Calculated properties

| crystal | space group | system | theory | remark | highest Γ-point phonon frequency [cm^-1] | measured |
|---|---|---|---|---|---|---|
| BaNi2Cd | R-3m | - | PET-OMat-S (machine-learned potential) | without LO-TO splitting | 218 | - |
| hexagonal CdRbCl3 | P63/mmc, #194 | - | PET-OMat-S (machine-learned potential) | without LO-TO splitting | 241 | - |
| Pb2Ge2STe3 | R3m | +3.6% biaxial strain in the (0001) plane | HSE06 hybrid DFT | without LO-TO splitting | 190 | - |
| beta-V2O5 | - | +2.4% [100] uniaxial strain, lateral dimensions fixed | HSE06+D3(BJ) | without LO-TO splitting | 1157 | unstrained V2O5 (P21/m): highest zone-centre phonon = 1017 cm⁻¹ (powder, Raman spectroscopy) |
| orthorhombic CaB2Se4 | Cccm, #66 | - | DFT (PBEsol) | without LO-TO splitting | 717 | - |
| InAsO4 | Cmcm | - | PET-OMAD-S (machine-learned potential) | without LO-TO splitting | 872 | - |
| trigonal PbNa2Cl6 | P-3m1, #164 | - | r2SCAN meta-GGA | without LO-TO splitting | 280 | - |
| trigonal MnSF | P3m1, #156 | - | r2SCAN+rVV10 | not the ground state; without LO-TO splitting | 332 | - |
| Sc3ZnAl2 | P4/mmm | -1.5% biaxial strain in the (110) plane | MACE-MPA-0 (machine-learned potential) | without LO-TO splitting | 290 | - |
| rhombohedral CdYNS | R-3m, #166 | in the YZnNS lattice | r2SCAN+D3(BJ) | without LO-TO splitting | 381 | - |
| orthorhombic Cd3STe2 | Imm2, #44 | - | DFT (PBEsol) | without LO-TO splitting | 265 | - |
| tetragonal IrNb | P4/mmm, #123 | -0.8% equibiaxial strain in (110) | HSE06 hybrid DFT | without LO-TO splitting | 215 | - |